compound & space group & system & measured & functional & remark & result \\
\hline
BaGeTeO6 & No. 149 & - & - & HSE06 & - & formation energy -1.8 eV per atom \\
BaPd2S4 (barium palladium sulfide) & No. 11 & - & - & r2SCANh & - & magnetic moment 0.0 μB per atom \\
Zr2ZnIn3 & I-4m2 & - & - & r2SCAN+rVV10 & - & magnetic moment 0.0 μB per atom \\
Cd5OS4 & No. 119 & - & - & Boltzmann equation in r2SCAN+rVV10 & - & share of the lattice thermal conductivity that is tunnelling between modes at 300 K by the Boltzmann equation in r2SCAN 2.72 %; ratio of the best direction's lattice thermal conductivity to the worst's at 300 K by the Boltzmann equation in r2SCAN 1.67; lattice thermal conductivity in its worst direction at 300 K by the Boltzmann equation in r2SCAN 3.14 W/(m K); mean width of the phonons, as a share of their frequency, at 300 K by the Boltzmann equation in r2SCAN 1.40 %; mean lattice thermal conductivity at 300 K by the Boltzmann equation in r2SCAN 4.54 W/(m K) \\
chalcopyrite silver gallium telluride & - & - & - & an optimally tuned hybrid (PBE-based) & - & tuned share of exact exchange at short range 30.3 %; spread of the Wannier function that it's tuned on 3.18 Å² \\
Ti3Zn2O (titanium zinc oxide) & No. 213 & - & - & r2SCAN+rVV10, with independent particles & - & film's extinction coefficient k at 193 nm 1.80; film's refractive index n at 193 nm 1.19 \\
ZnAs2 (zinc diarsenide) & No. 14 & - & - & phonons at Γ and the response to a field (r2SCAN+rVV10) & - & static permittivity, as AMSET was given it 12.7; polar phonon's effective energy 21 meV \\
Cu2GaBS4 & No. 82 & - & - & an optimally tuned hybrid (PBE-based) & - & tuned share of exact exchange at short range 24.4 %; spread of the Wannier function that it's tuned on 3.79 Å² \\
D023 MnPd3 & I4/mmm & (112) surface & - & r2SCAN & - & surface energy 1.7 J/m² \\
YCuSb2 (yttrium copper antimonide) & No. 129 & - & - & PBEsol & - & bulk modulus 80 GPa \\
Na8Ag3 & R-3m & - & - & r2SCAN+rVV10 & - & magnetic moment 0.0 μB per atom \\
CaY3Se4 (calcium yttrium selenide) & No. 65 & - & - & r2SCAN+rVV10 & - & shear modulus 43 GPa; Young's modulus 110 GPa \\
Ag2SnTeSe2 & No. 36 & - & - & r2SCAN & - & electron-phonon coupling λ with 0.1 holes per atom in r2SCAN 0.33; logarithmic mean energy of the phonons that couple with 0.1 holes per atom in r2SCAN 6.0 meV; superconducting temperature by anisotropic theory with 0.1 holes per atom in r2SCAN 0.0 K; superconducting temperature with 0.1 holes per atom in r2SCAN 0.0 K \\
Ag3Bi4O12 (silver bismuth oxide) & No. 204 & - & - & r2SCAN+rVV10 & - & magnetic moment 0.0 μB per atom \\
A15 trivanadium silicide (100) & - & - & - & r2SCAN & - & surface energy 2.5 J/m² \\
Mn4Co5Ga & P4/mmm & - & - & r2SCAN & - & bulk modulus 191 GPa \\
BiO2 (bismuth dioxide) & No. 15 & - & - & r2SCAN+rVV10 & - & density 9.54 g/cm³; energy above competing phases -13 meV/atom; cohesive energy 3.92 eV/atom \\
FeGeO3 clinopyroxene & C2/c & - & FeGeO3 (phase not stated): bulk modulus 90 GPa & r2SCAN+U & - & bulk modulus 125 GPa \\
Ba5YO6 & C2/m & (11-1) surface & - & r2SCAN+rVV10 & - & surface energy 0.7 J/m² \\
BiAlTeCl4 & No. 82 & - & volume 30.81 Å³/atom (diffraction) & r2SCAN & - & volume 32 Å³ per atom \\
LaMoO3 (lanthanum molybdenum oxide) & No. 62 & temperature: 300 & - & Boltzmann equation in r2SCAN+U & - & mean width of the phonons, as a share of their frequency, at 300 K by the Boltzmann equation in r2SCAN+U 2.20 %; share of the lattice thermal conductivity that is tunnelling between modes at 300 K by the Boltzmann equation in r2SCAN+U 7.21 % \\
γ-nitrogen (N) & - & - & - & rev-vdW-DF2 & - & formation energy 0.0 eV per atom \\
Cu3V2O8 (copper(II) orthovanadate) & No. 2 & temperature: 300 & - & Boltzmann equation in PET-MAD, on a structure that the potential relaxed and DFT didn't & - & mean lattice thermal conductivity at 300 K by the Boltzmann equation in a learned potential 1.77 W/(m K); lattice thermal conductivity in its best direction at 300 K by the Boltzmann equation in a learned potential 2.44 W/(m K); lattice thermal conductivity in its worst direction at 300 K by the Boltzmann equation in a learned potential 1.08 W/(m K); ratio of the best direction's lattice thermal conductivity to the worst's at 300 K by the Boltzmann equation in a learned potential 2.26; mean lattice thermal conductivity with one isotope of each element at 300 K by the Boltzmann equation in a learned potential 1.78 W/(m K); mean width of the phonons, as a share of their frequency, at 300 K by the Boltzmann equation in a learned potential 7.78 % \\
FeB2 (iron diboride) & No. 62 & - & - & r2SCAN & - & magnetic moment 0.0 μB per atom \\
HgTe (mercury telluride) & No. 216 & temperature: 300 & thermal conductivity 2 W/(m K) (298 K, undoped), thermal conductivity 0.02 W/(cm K) & HSE06 & without scattering by electrons & lattice thermal conductivity in its best direction at 300 K by the Boltzmann equation in HSE06 2.47 W/(m K); mean lattice thermal conductivity with one isotope of each element at 300 K by the Boltzmann equation in HSE06 2.48 W/(m K); lattice thermal conductivity along a at 300 K by the Boltzmann equation in HSE06 2.47 W/(m K); lattice thermal conductivity along b at 300 K by the Boltzmann equation in HSE06 2.47 W/(m K); lattice thermal conductivity along c at 300 K by the Boltzmann equation in HSE06 2.47 W/(m K) \\
intermetallic Ni8Ru & No. 139 & - & - & r2SCAN+rVV10 & - & density 9.68 g/cm³; energy above competing phases 38 meV/atom; cohesive energy 5.07 eV/atom; states at Fermi level 0.78 per eV per atom \\
intermetallic Tc8Rh (301) & No. 139 & - & - & r2SCAN & - & surface energy 2.3 J/m² \\
SnMoO4 & I41md & - & - & HSEsol & - & volume 11 Å³ per atom \\
SrTe3O8 & No. 84 & - & - & r2SCAN & - & density 6.21 g/cm³; energy above competing phases -26 meV/atom; cohesive energy 4.15 eV/atom \\
ZnIn2SnO6 (zinc indium tin oxide) & No. 146 & - & - & r2SCAN & - & density 7.03 g/cm³; energy above competing phases 41 meV/atom; cohesive energy 4.43 eV/atom \\
intermetallic Mg3Pd4Bi & No. 166 & - & - & r2SCAN & - & formation energy -0.6 eV per atom \\
K3ScSi2O7 & No. 194 & - & - & PBE0 & - & electronic permittivity 2.65; lowest optical vibration at Γ 37 cm⁻¹; highest vibration at Γ, with the longitudinal shift 1092 cm⁻¹ \\